Calculated properties

[PET-OMat-S (machine-learned potential)] hexagonal K5AgTe3 [P-62m, hexagonal] (remark: without LO-TO splitting): highest zone-center phonon = 135 cm-1
[PET-OMAD-S (machine-learned potential)] GaNbC2 [P63mc] (remark: without LO-TO splitting): highest zone-center phonon = 795 cm-1
[SevenNet-0 (machine-learned potential)] trigonal WMo2CrN4 [P-3m1, trigonal] (remark: without LO-TO splitting): highest zone-center phonon = 614 cm-1
[PBE] tetragonal HfSnO4 [P-4m2, tetragonal] (remark: without LO-TO splitting): highest zone-center phonon = 658 cm-1
[PBE] hexagonal Be [P63/mmc, hexagonal], ε_biax = +1.6% in the (0001) plane (remark: doubtful; without LO-TO splitting): highest zone-center phonon = 779 cm-1
[MACE-MPA-0 (machine-learned potential)] TaNbP2 [Pmm2] (remark: without LO-TO splitting): highest zone-center phonon = 252 cm-1
[MACE-MPA-0 (machine-learned potential)] monoclinic In4PAs2Sb [Pm, monoclinic] (remark: without LO-TO splitting): highest zone-center phonon = 281 cm-1
[MACE-MPA-0 (machine-learned potential)] rhombohedral V2MnCoAs2 [R3m, rhombohedral] (remark: without LO-TO splitting): highest zone-center phonon = 261 cm-1
[PBEsol] SrC2-II [C2/c, monoclinic] (remark: without LO-TO splitting): highest zone-center phonon = 1885 cm-1 [experiment: SrC2 (I4/mmm): highest zone-centre phonon = 1850 cm⁻¹ (powder)]
[PBE] trigonal CdZn2Se3 [P3m1, trigonal], +0.5% uniaxial strain parallel to [11-20] (remark: without LO-TO splitting): highest zone-center phonon = 226 cm-1
[PBE] w-BN [P63mc] (remark: without LO-TO splitting): highest zone-center phonon = 1116 cm-1 [experiment: BN (hexagonal, AA' stacking, P63/mmc): highest zone-centre phonon = 1366 cm⁻¹ (Raman spectroscopy)]
[r2SCAN] MgCu2-type ThRu2, ε_biax = +2% in the (001) plane (remark: without LO-TO splitting): highest zone-center phonon = 237 cm-1
[MACE-MPA-0 (machine-learned potential)] Li4SbVO6 [C2] (remark: without LO-TO splitting): highest zone-center phonon = 584 cm-1
[MACE-MPA-0 (machine-learned potential)] tetragonal Ga2AlP3 [I-4m2, tetragonal], ε_biax = +0.75% in the (001) plane (remark: without LO-TO splitting): highest zone-center phonon = 423 cm-1
[LDA] rhombohedral ZrRuSiN [R3m, rhombohedral] (remark: without LO-TO splitting): highest zone-center phonon = 451 cm-1
[MACE-MPA-0 (machine-learned potential)] hexagonal HfSiC2 [P63mc, hexagonal] (remark: doubtful: it relaxed to a cell whose proportions differ from the given one's by over 8%; without LO-TO splitting): highest zone-center phonon = 684 cm-1
[rigid-ion Morse (force field)] ZnTiO3 [Pna21], -1.5% biaxial strain in the (001) plane (remark: doubtful; without LO-TO splitting): highest zone-center phonon = 839 cm-1
[optB88-vdW] tetragonal TlInSe2 (remark: without LO-TO splitting): highest zone-center phonon = 219 cm-1
[MACE-MPA-0 (machine-learned potential)] Sr2HfTaO6 [C2/m] (remark: without LO-TO splitting): highest zone-center phonon = 688 cm-1
[PBE] cubic SrCl2 (remark: without LO-TO splitting): highest zone-center phonon = 171 cm-1
[LDA] tetragonal AuTlSe2 [I-4m2, tetragonal] (remark: doubtful: it relaxed to a cell whose proportions differ from the given one's by over 8%; without LO-TO splitting): highest zone-center phonon = 172 cm-1
[PET-OMAD-S+D3(BJ) (machine-learned potential)] hexagonal GaBNAs [P-6m2, hexagonal], +2% strain along [11-20], no Poisson relaxation (remark: without LO-TO splitting): highest zone-center phonon = 882 cm-1
[PBEsol] PtSe2, free-standing 2D crystal (remark: without LO-TO splitting): highest zone-center phonon = 231 cm-1
[r2SCAN] tetragonal TiTaC2 [P4/mmm, tetragonal], +2% strain along [100], no Poisson relaxation (remark: without LO-TO splitting): highest zone-center phonon = 619 cm-1